Formula & Space group & Method & Cell volume per atom [Å³/atom] & experiment \\
\hline
K3FeSe3 & P21/c & r2SCAN+rVV10 & 29.8 & volume = 30.46 Å³/atom (diffraction) \\